Calculated properties

| compound | space group | system | experiment | method | remark | result |
|---|---|---|---|---|---|---|
| Cu<sub>3</sub>SbSe<sub>4</sub> | No. 121 | -2.25% equibiaxial strain in (110) | - | hybrid DFT (HSE06) | - | density of states within about 0.2 eV of the Fermi level 0.065 states/eV per atom |
| MnCr5 | Cmmm | - | - | DFT-PBEsol | doubtful | density of states within about 0.2 eV of the Fermi level 0.910 states/eV per atom; largest spin moment on one atom 0.432 μB |
| Nd<sub>2</sub>CuO<sub>4</sub> | No. 139 | at 6 GPa | Nd2CuO4 (I4/mmm) at ambient pressure: ordered moment 1.3 μB (for Nd, 0.4 K, neutron diffraction) | PBEsol+SOC | - | density of states within about 0.2 eV of the Fermi level 1.417 states/eV per atom; largest spin moment on one atom 2.654 μB; largest orbital moment on one atom, in size 2.094 μB |
| GdCu<sub>2</sub> | No. 74 | - | - | DFT-PBEsol | - | density of states within about 0.2 eV of the Fermi level 0.709 states/eV per atom; spin polarisation near the Fermi level -13.71 %; largest spin moment on one atom 7.025 μB |